Task: estimate the GGA-PBEsol result for 3C-CSi (-1.5% (110) biaxial strain).
Answer: volume per atom 10.1 Å3/atom
Experimentally, unstrained CSi (F-43m) has a volume of 10.35 Å³/atom (diffraction).

Task: estimate the PET-OMat-S+D3(BJ) (machine-learned potential) result for HfSnS4 (P3m1).
Answer: volume per atom 22.2 Å3/atom

Task: estimate the GGA-PBEsol result for Al2LaO6Y (Imm2) (-1.5% uniaxial strain parallel to [001]).
Answer: volume per atom 10.4 Å3/atom

Task: estimate the r²SCAN+D3(BJ)-ATM result for Ga3O6Y (R3) (-2% (0001) biaxial strain).
Answer: volume per atom 10.3 Å3/atom

Task: estimate the GGA-PBE result for CoMnO5Sr2 (P4/mmm) (-1.2% uniaxial strain parallel to [001]).
Answer: volume per atom 12.5 Å3/atom

Q: What does GFN1-xTB (tight binding) give for Ga2AlAs3 (P3m1) (+1% uniaxial strain along [11-20])?
A: The volume per atom is 23.3 Å3/atom.

Task: estimate the GGA-PBE result for Co21In2B6 (Fm-3m).
Answer: volume per atom 10.2 Å3/atom

Task: estimate the r²SCAN result for CMoN2Nb2 (P3m1).
Answer: volume per atom 10.8 Å3/atom